DFT results

With PBEsol, we obtain for ferroelectric orthorhombic hafnium(IV) oxide (remark: without LO-TO splitting) a highest phonon wavenumber at q = 0 (without LO–TO splitting) of 726 cm^-1. When HfO2 (P21/c) is measured, the highest zone-centre phonon is 773 cm⁻¹ (Raman scattering).

With PBEsol, we obtain for In2AlGaSe4 [C2] a ρ of 4.872 g/cm3, a mean nearest-neighbour (NN) spacing of 2.565 Å, a lattice parameter a of 11.24 Å, a b lattice parameter of 6.067 Å, a lattice constant c of 7.077 Å and a conventional-cell β of 114.9 deg.

With HSE06, we obtain for double perovskite Cs2NaScBr6 [Fm-3m] a calculated Eg^dir of 4.594 eV.

With LDA, we obtain for ordered Mg0.2Zn0.8O [No. 87] (remark: doubtful) a harmonic average of the effective mass of holes over crystal directions of 0.939 mₑ.

With LDA, we obtain for GeO2 [I41/amd] (remark: without LO-TO splitting) a highest phonon wavenumber at q = 0 (without LO–TO splitting) of 814 cm^-1. As measured, GeO2 (rutile, P42/mnm) has a highest zone-centre phonon of 870 cm⁻¹ (single crystal, nonpolarized backscattering Raman).

Calculations on CdAg5 [No. 216] with PBEsol yield a ρ of 9.835 g/cm3, a mean nearest-neighbour (NN) spacing of 2.843 Å, a lattice parameter a of 7.607 Å and an average Cd-site bond length (16 nearest neighbors) of 3.189 Å.

With r2SCAN, we obtain for CsHF [No. 12] (remark: without LO-TO splitting) a highest phonon wavenumber at q = 0 (without LO–TO splitting) of 4234 cm^-1.

Calculations on KTaSe2 [No. 187] with TASK (remark: doubtful) yield a me* of 0.36 mₑ.